At the HSE06 level, Ga2 S3 (R3̄c) shows a theoretical lowest direct bandgap of 1.787 eV. In the lab, Ga2 S3 (monoclinic, Cc) shows a band gap of 3.05 eV (single crystal, 300 K, thermoreflectance). At the HSEsol level, Hg1 Mg1 O2 (Pmmn) shows a theoretical lowest direct bandgap of 0.881 eV. According to HSE06, RbHS (Cmcm) (on the lattice of KHS) has a theoretical lowest direct bandgap of 4.452 eV. According to HSE06, BaAgSeF (P4/nmm) has a theoretical lowest direct bandgap of 2.270 eV. According to N12-SX, Au1 Ca1 P1 Sr1 (F4̄3m) has a theoretical lowest direct bandgap of 0.956 eV. At the TASK level, Al3N2P (Imm2) (+0.8% biaxial strain in the (001) plane) shows a theoretical lowest direct bandgap of 0.516 eV. According to r2SCANh, SnSi2 (Imm2) has a theoretical lowest direct bandgap of 1.292 eV. At the HSE06 level, B1 O4 Ta1 (I4₁/amd) shows a theoretical lowest direct bandgap of 5.295 eV. At the r²SCAN level, Al2 As3 Ga1 (P3m1) (+2.4% biaxial strain in the (11-20) plane, other dimensions held) shows a theoretical lowest direct bandgap of 1.166 eV. According to LDA, Al1 Ga1 In2 Sb4 (P4̄m2) (remark: doubtful: the gap is so narrow that the bands may be crossed or inverted) has a theoretical lowest direct bandgap of 0.106 eV. At the DD-RSH-CAM level, Ba3 Se2 Te1 (P3̄m1) (on the lattice of Sr3Se2Te) shows a theoretical lowest direct bandgap of 2.675 eV. At the M06 level, MgGa2S3Se (P1) shows a theoretical lowest direct bandgap of 4.178 eV. According to HSE06, Ca3MgO4 (Cmmm) (-1.6% uniaxial strain along [001]) has a theoretical lowest direct bandgap of 5.576 eV. At the HSE06+D3 level, Cl1 Ga1 S1 (P2₁/m) shows a theoretical lowest direct bandgap of 4.324 eV. At the GW (G₀W₀@r2SCAN) level, Ag1 As1 Ca1 Sr1 (F4̄3m) shows a theoretical lowest direct bandgap of 0.289 eV. At the B3PW91 level, Bi1 Ir2 Sb1 Ti2 (P4̄m2) shows a theoretical lowest direct bandgap of 2.025 eV. At the HSE06 level, Mo2 S1 Se2 Te3 W1 (Cm) (-3% biaxial strain in the (001) plane) shows a theoretical lowest direct bandgap of 1.775 eV. At the HSE06 level, In4SiGe3O14 (R-3m) shows a theoretical lowest direct bandgap of 3.172 eV. At the HSE06 level, S2 Se3 Sr6 Te1 (C2/m) shows a theoretical lowest direct bandgap of 2.963 eV. At the HSE06 level, Be1 Cd1 Hg1 Te3 (Imm2) shows a theoretical lowest direct bandgap of 1.389 eV. At the HSE06 level, As2 Ba1 Li4 (R3̄m) shows a theoretical lowest direct bandgap of 1.800 eV and a harmonic mean of the directional hole effective masses of 0.392 m0. According to HSE06, Au1 Cl2 Cs4 H1 (P2/m) has a theoretical lowest direct bandgap of 3.344 eV. According to evGW0@PBEsol, Cs2 Ge1 Te4 Zn1 (I4̄2m) (on the lattice of Cs2ZnSnTe4) has a theoretical lowest direct bandgap of 2.430 eV. According to PBEsol, As1 Fe1 Te1 (P2₁/c) (-1% uniaxial strain along [010]) has a theoretical lowest direct bandgap of 0.785 eV.